α-oxygen (O), external pressure of 1.5 GPa by r2SCAN+D3(BJ) => mean atomic volume 14.7 Å³ per atom
C26H16Se2 in P21/c, No. 14 by HSE06+D3 => mean atomic volume 10.7 Å³ per atom
orthorhombic barium metasilicate, -2.4% (001) biaxial strain by r2SCAN => mean atomic volume 15.7 Å³ per atom
ordered In0.75Ga0.25P in R-3m, No. 166, external pressure of 6 GPa by BEEF-vdW => mean atomic volume 19.1 Å³ per atom
CoRhIrV in Pmmm, No. 47, external pressure of 8 GPa by AM05 => mean atomic volume 12.1 Å³ per atom
Ga2SiO in I-42d, No. 122 by PBEsol => mean atomic volume 16.5 Å³ per atom
iron monoboride (FeB) in Cmcm, No. 63, moments aligned in the same direction by PBEsol => mean atomic volume 7.8 Å³ per atom [observed: FeB (Pnma): volume = 8.23 Å³/atom (300 K, diffraction)]
Co4P6N12O in I-43m, No. 217 by r2SCAN (remark: not the ground state) => mean atomic volume 11.1 Å³ per atom
ordered In0.4Al0.6As0.2P0.8 in R3m, No. 160 by HSE06 => mean atomic volume 23.0 Å³ per atom
SnRuLaSi in P21/m, No. 11 by MACE-MPA-0 (machine-learned potential) => mean atomic volume 21.9 Å³ per atom
manganese disulfide (MnS2) in P63mc, No. 186 by rev-vdW-DF2 => mean atomic volume 17.4 Å³ per atom [observed: MnS2 (Pa-3): volume = 18.76 Å³/atom (diffraction)]
InBi3S6 in R-3m, No. 166, ordered, space group R-3m, 17% unlike pairs by PET-OMat-S+D3(BJ) (machine-learned potential) => mean atomic volume 24.6 Å³ per atom